{"compound": "hexagonal GeO2", "method": "mBJ", "electron band mass [m_0]": 0.55}
{"compound": "LaMoP3", "space_group": "Ama2", "method": "DFT-PBE", "remark": "doubtful: it relaxed to a cell whose proportions differ from the given one's by over 8%", "average volume per atom [A^3/atom]": 26.5}
{"compound": "TiCo2Hg", "space_group": "Fm-3m", "method": "DFT-r2SCAN", "remark": "doubtful: the run may have ended in a false, metastable or unconverged electronic or spin state", "C44 [GPa]": 83.61}
{"compound": "ScGaN2", "space_group": "R3m", "method": "MACE-MPA-0 (machine-learned potential)", "minimum optical phonon frequency ω_min at the Γ point (imaginary modes negative) [cm^-1]": 97.71}
{"compound": "PdTe2", "space_group": "P-3m1", "system": "-0.8% biaxial strain in the (0001) plane", "experiment": "unstrained PdTe2 (P-3m1): volume 23.90 Å³/atom (113 K, diffraction)", "method": "MACE-MPA-0 (machine-learned potential)", "average volume per atom [A^3/atom]": 25.2}
{"compound": "HfSi3O8", "space_group": "P2", "system": "+0.75% biaxial strain in the (001) plane", "method": "DFT-PBE", "largest O–ligand distance in the first coordination shell [Å]": 2.021, "strain perpendicular to the (001) plane [%]": -0.471}
{"compound": "Ba2CaTi3O9", "space_group": "P-3m1", "system": "on the lattice of Ba2SrTi3O9", "method": "vdW-DF-C09", "electron band mass [m_0]": 0.56}
{"compound": "CrNbCSi", "space_group": "R3m", "method": "DFT-PBEsol", "net spin moment [μ_B/atom]": 0.10}
{"compound": "ZrSn2N4", "space_group": "Pm", "method": "PET-MAD-S 1.6 (machine-learned potential)", "formation energy per atom [eV per atom]": -0.41}
{"compound": "graphite (C)", "space_group": "P63/mmc", "experiment": "band gap 0.0 eV (graphite, 0 K)", "method": "rSCAN", "computed E_gap [eV]": 0.00}
{"compound": "NaLi2F3", "space_group": "P2/m", "method": "DFT (LDA)", "electron band mass [m_0]": 0.73}
{"compound": "MgCd3S2Se2", "space_group": "P3m1", "method": "DFT-PBE", "ρ_calc [g/cm3]": 4.445, "⟨d_NN⟩ [Å]": 2.583, "a-axis lattice constant [Å]": 4.257, "cell parameter along the c axis [Å]": 13.89, "mean bond length between the Cd site and its 4 nearest neighbours [Å]": 2.611}
{"compound": "ZrGeO4", "space_group": "Pmc21", "experiment": "ZrGeO4 (I41/a): volume 10.41 Å³/atom (diffraction)", "method": "DFT-PBE", "average volume per atom [A^3/atom]": 11.9}
{"compound": "MnBO3", "space_group": "R-3c", "method": "PET-OMat-S (machine-learned potential)", "average volume per atom [A^3/atom]": 9.4}
{"compound": "Ru", "method": "DFT-PBEsol", "remark": "without LO-TO splitting", "maximum zone-center phonon frequency (no LO-TO splitting) [cm^-1]": 268}
{"compound": "AlNbO4", "space_group": "Imm2", "system": "+3% biaxial strain in the (001) plane", "method": "DFT-PBE", "largest Al–ligand distance in the first coordination shell [Å]": 2.001, "strain perpendicular to the (001) plane [%]": -4.689}